Simulation summary

NaGeBO4 in R3c was studied in r²SCAN+rVV10, where its volume per atom equals 13.8 Å3/atom. Au$_2$S in #224 was studied in r²SCAN+rVV10, where its volume per atom equals 24.1 Å3/atom. Experiment gives it a volume of 21.09 Å³/atom (diffraction). KNi$_4$As$_2$ in #166 was studied in DFT-r2SCAN, where its volume per atom equals 16.4 Å3/atom. Within DFT-r2SCAN, Ba$_2$Bi$_2$O$_2$Se$_3$ in #12 is found to have a volume per atom of 27.0 Å3/atom. Experimentally, Ba2Bi2O2Se3 (P21/c) has a volume of 26.45 Å³/atom (295 K, diffraction). Within DFT-HSE06, Rb2LiYF6 in Fm-3m is found to have a volume per atom of 15.9 Å3/atom. Ti$_3$Co$_3$BeB$_2$ in #189 was studied in DFT-r2SCAN, where its volume per atom equals 10.5 Å3/atom. CuGeAs in #198 was studied in DFT-PBE, where its volume per atom equals 17.7 Å3/atom. Within r²SCAN+rVV10, Zr2B2S in P63/mmc is found to have a volume per atom of 13.2 Å3/atom. Within PBE0, α′-HfMo$_2$O$_8$ is found to have a volume per atom of 17.6 Å3/atom. K$_2$Si$_4$O$_9$ in #19 was studied in DFT-r2SCAN, where its volume per atom equals 13.5 Å3/atom. As measured, K2Si4O9 (P63/m) has a volume of 12.00 Å³/atom (diffraction). Within r²SCAN+rVV10, Rb$_3$AuSn$_4$ in #44 is found to have a volume per atom of 38.9 Å3/atom. Within r²SCAN+D4, Hg$_3$TiSe$_2$F$_6$ in #164 is found to have a volume per atom of 19.4 Å3/atom. V3Ni4P4 in Pm was studied in DFT-r2SCAN, where its volume per atom equals 12.4 Å3/atom. PbGeS$_2$ in #26 was studied in r²SCAN+rVV10, where its volume per atom equals 23.1 Å3/atom. Li$_3$Cu$_2$S$_3$ in #166 was studied in r²SCAN+rVV10, where its volume per atom equals 14.9 Å3/atom. K$_8$Li$_6$Be$_6$SiF$_{30}$ in #143 was studied in r²SCAN+rVV10, where its volume per atom equals 15.3 Å3/atom.